First-principles data

compound; symmetry; system; theory; remark; volume per atom [Å³/atom]; observed
AuCs3Ge4; Pmmn; -1.2% biaxial strain in the (001) plane; r²SCAN; -; 36; unstrained AuCs3Ge4 (Pmmn): volume = 35.69 Å³/atom (diffraction)
epsilon-iron monosilicide; -; -; PBEsol; -; 11; -
CoRhTiGe; R3m; +0.8% biaxial strain in the (0001) plane; PBEsol; -; 13; -
AlSc4SeS2; P2/m; -; HSE06; -; 19; -
Hg2Zn6S6TeSe; Imm2; +0.8% biaxial strain in the (001) plane; r²SCAN; -; 23; -
Cu3Pd2; I4/mmm; -; PET-MAD-S 1.6 (machine-learned potential); -; 13; -
ScBN2; C2/m; -; rev-vdW-DF2; -; 9; -
rock salt titanium(IV) carbide; -; +0.5% uniaxial strain along [110]; MEAM (force field); -; 11; unstrained TiC (Fm-3m): volume = 10.13 Å³/atom (diffraction)
NbTaY2Si2; P-4m2; -; r²SCAN; -; 21; -
Al3MnNi2Y3; P-62m; -; PBEsol; -; 18; -
SnGe4Pb; P3m1; -; r²SCAN; -; 28; -
CdAu4As2; R-3m; -; PET-OMAD-S (machine-learned potential); -; 18; -
YGe3; Cmcm; +1% biaxial strain in the (100) plane; SevenNet-l3i5 (machine-learned potential); -; 21; -
Ir3Cr; P63/mmc; +1.5% uniaxial strain along [0001]; LDA; doubtful; 13; -
L12 Pt3Ti; Pm-3m; -1% uniaxial strain along [001]; r²SCAN; -; 15; unstrained Pt3Ti (Pm-3m): volume = 14.80 Å³/atom (diffraction)
SnTi3O8; P2; -; r²SCAN; -; 11; -
CrTa2Ba3O9; P-3m1; -1% uniaxial strain along [0001]; r2SCAN+rVV10; -; 13; -
Ta2RuCo3Ni2; Cmmm; -; MACE-MPA-0 (machine-learned potential); -; 13; -
Pb4SiC5; R3m; -; r2SCAN+rVV10; -; 18; -
WRu8; I4/mmm; -; r²SCAN; -; 14; -
Sc2GeSe4; P1; P1 order with 61% unlike pairs; PET-OMat-S (machine-learned potential); -; 25; -
NiFeSi; P63/mmc; -; rev-vdW-DF2; -; 11; -
CdPbSTe; R3m; -3% biaxial strain in the (0001) plane; MACE-MPA-0 (machine-learned potential); -; 27; -
PdMg2; Fm-3m; -; PBEsol; -; 20; -
Li3SbO4 (lithium orthoantimonate); C2/m; -; optPBE-vdW; -; 10; Li3SbO4 (P2/c): volume = 9.49 Å³/atom (293 K, diffraction)
Ca3CoC4; C2/m; -; HSEsol; -; 15; -
Zr4N2SbS; P-6m2; -; SevenNet-l3i5 (machine-learned potential); doubtful: it relaxed to a cell whose proportions differ from the given one's by over 8%; 16; -
RhMgBa2O6; Fm-3m; -; r²SCAN; not the ground state; 13; -
Ni7Zr2; C2/m; -; PBEsol; -; 12; volume = 12.76 Å³/atom (diffraction)
Pb2Hg2S3Te; R3m; -; r²SCAN; -; 33; -
Nb5Se4; I4/m; -; PET-OMat-S (machine-learned potential); -; 19; -
AlNi4U; F-43m; +1% biaxial strain in the (001) plane; r²SCAN; -; 13; -